Calculated properties

BiSbTe$_{3}$, sheet / HSE06@PBE / computed E$_{g}$: 1.24 eV
CdZnMo2O8 (space group P2), +0.8% biaxial strain in the (100) plane / PBE0@PBE / computed E$_{g}$: 4.72 eV
P-AuBr, (001)-plane biaxial strain: +1.6%, cell clamped out of plane / PBE0@PBE / computed E$_{g}$: 3.24 eV
rhombohedral InBBi$_{2}$ (space group R3m, #160) / r²SCAN / computed E$_{g}$: 0.00 eV
NaCl-type HgTe, initially R-3m / HSE / computed E$_{g}$: 0.00 eV [lab value: HgTe (zincblende, F-43m): band gap = 0.0 eV (298 K, zero-gap, direct)]
ZnSe / GW (G0W0@PBE) / computed E$_{g}$: 2.39 eV [lab value: band gap = 2.8 eV (bulk)]
rhombohedral YAlO$_{3}$ (space group R32, #155) / LDA / computed E$_{g}$: 3.96 eV
demicheleite-(Br) (BiSBr) / HSE06@PBE / computed E$_{g}$: 2.63 eV [lab value: optical gap = 1.96 eV (optical absorption)]
trigonal ordered Ga$_{0.5}$Al$_{0.5}$N (space group P3m1, #156), applied [0001]–[1-100] shear of +3% / PBE+D3 / computed E$_{g}$: 2.54 eV
SnPtSe4, sheet / PBE0@PBE / computed E$_{g}$: 2.18 eV
Na2Ca2AsSb (space group P4mm) / GW (G0W0@PBEsol) / computed E$_{g}$: 1.63 eV
α-cristobalite SiO$_{2}$ (space group P4$_{1}$2$_{1}$2, #92) / HSE06@PBE / computed E$_{g}$: 7.41 eV [lab value: SiO2 (phase not stated): band gap = 9.0 eV (indirect)]
orthorhombic CoAg$_{2}$Cu (space group Pmm2, #25), 6 GPa / r²SCAN / computed E$_{g}$: 0.00 eV
BeSO4 (space group I-4), -3% uniaxial strain along [110] / HSE06+D3(BJ) / computed E$_{g}$: 9.08 eV
hexagonal La2O3 (space group P-3m1), +1.6% biaxial strain in the (0001) plane, other dimensions held / TPSS / computed E$_{g}$: 3.93 eV [lab value: unstrained La2O3 (P-3m1): band gap = 5.5 eV (optical edge)]
monoclinic ordered Ge$_{0.5}$Sn$_{2.5}$N$_{4}$ (space group Pm, #6), applied [001]–[010] shear of +4.5% / GGA-PBE / computed E$_{g}$: 0.20 eV